Formula  Space group  System  observed  Functional  Computed VBM–CBM gap [eV]
HgZn4Te5  R3m  +3% uniaxial strain along [1-100]  -  r²SCAN+D4  0.80
RePt2  Cmcm  -  -  HSE06  0.00
FeSi-type RuSi  P213  +0.5% uniaxial strain along [110]  unstrained RuSi (P213): band gap = 0.31 eV (activated resistivity)  HSE06  0.73
ordered Pd3In1.5Ga0.5Mg  Cmmm, No. 65  -  -  r2SCAN  0.00
ordered Cs0.5K0.5ZnP  P-3m1, No. 164  -  -  HSE06  1.32
RbKNaTiOF5  Imm2, No. 44  -  -  HSE06  6.07
BiP3  R3, No. 146  -  -  HSE06  1.13
YCoP2  I-4m2, No. 119  -  -  HSE06  0.00
HfZrS4  P2/m  -0.8% biaxial strain in the (001) plane  -  vdW-DF-cx  0.80
Pb3CdSnS5  R3m, No. 160  +1% [0001] uniaxial strain  -  HSE06  0.72
Sr2CaPbTe4  P2/m, No. 10  -  -  r2SCAN  2.47
ordered In0.25Ga0.75Te0.75S0.25  P3m1, No. 156  pressure: 1 GPa  -  DD-PBE0  1.05
Ca3W2As6  I4/mmm, No. 139  -  -  PBEsol  0.00
HfZrPb  P4/nmm  on the lattice of HfZrSn  -  HSE06  0.00
zinc-blende ZnS  -  ε_biax = -2% in the (111) plane  unstrained ZnS (cubic, F-43m): band gap = 3.67 eV (298 K)  HSE06  3.43
MgZn2Se2Te  P3m1  -  -  HSE06  1.45